{"compound": "zircon LuVO4", "system": "uniaxial ε_[001] = +2.4%, ε⊥ = 0", "method": "DFT (PBEsol)", "remark": "without LO-TO splitting", "highest optical phonon frequency at Γ [cm^-1]": 888, "experiment": "unstrained LuVO4 (I41/amd): highest zone-centre phonon = 900 cm⁻¹ (single crystal, polarized micro-Raman spectroscopy)"}
{"compound": "LaMg2Cu2", "space_group": "I4/mmm", "method": "DFT (PBEsol)", "remark": "without LO-TO splitting", "highest optical phonon frequency at Γ [cm^-1]": 308}